Calculated properties

DFT (PBEsol) run on tetragonal In2O2Te (#139) (remark: without LO-TO splitting) finished: maximum zone-center phonon frequency (no LO-TO splitting) = 538 cm-1
GW (G0W0 from PBE) run on antifluorite Li2Te, uniaxially strained by -1.5% along [001] finished: calculated min. direct gap = 4.680 eV
HSE03 run on Cs4GaTaCl12 (R-3m) finished: calculated bandgap = 2.12 eV
PBE+D3 run on cubic K3Sb (Fm-3m), at 3 GPa finished: atomic volume = 32.3 Å3/atom [measured: K3Sb (Fm-3m) at ambient pressure: volume 38.29 Å³/atom (diffraction)]
DFT-LDA run on tetragonal Y2CH2 (#119) finished: orientationally averaged effective hole mass (harmonic average) = 0.458 m_0
DFT (PBEsol) run on orthorhombic FeCoPtNi (#47), uniaxially strained by +0.75% along [010] finished: atomic volume = 12.0 Å3/atom
WC run on TaS4 (P4/mcc) finished: atomic volume = 18.3 Å3/atom
DFT-LDA run on Ta (Im-3m) (remark: doubtful) finished: bulk elastic modulus = 217 GPa [measured: bulk modulus 200 GPa]
r2SCAN meta-GGA run on cubic Sn2RuTaO6 (#225) finished: total magnetic moment per atom = 0.10 μ_B/atom
DFT (PBEsol) run on Pt10GaAlP2 (Pmmm) finished: enthalpy of formation = -0.57 eV per atom
PBE+D3(BJ) run on 3R-WS2 (R3m), -1% uniaxial strain along [0001] finished: electron effective mass = 0.53 m_0
EAM (force field) run on hexagonal Fe6PtNi (#187) finished: atomic volume = 11.6 Å3/atom